r2SCAN gives Cu3Au-type NaPb₃ an average volume per atom of 29.4 Å³ per atom. Experimentally, it has a volume of 29.13 Å³/atom (diffraction).

r2SCAN+rVV10 gives Hg3As2O2F8 (P-1) (no spin) an average volume per atom of 14.6 Å³ per atom.

r2SCAN+D4 gives ZrWMoO8 (P3m1) an average volume per atom of 16.1 Å³ per atom.

r2SCAN predicts that Li₄NpO₅ (#87) has an average volume per atom of 9.8 Å³ per atom.

r2SCAN+rVV10 predicts that chalcopyrite N₂NaP has an average volume per atom of 10.7 Å³ per atom. When it is measured, the volume is 10.78 Å³/atom (diffraction).

r2SCAN+rVV10 gives In₂S₄Si (#23) an average volume per atom of 25.9 Å³ per atom.

r2SCAN predicts that Al₂Ir₂PPt₃ (#111) has an average volume per atom of 14.6 Å³ per atom.

r2SCAN+rVV10 predicts that I₂IrY₂ (#194) has an average volume per atom of 31.0 Å³ per atom.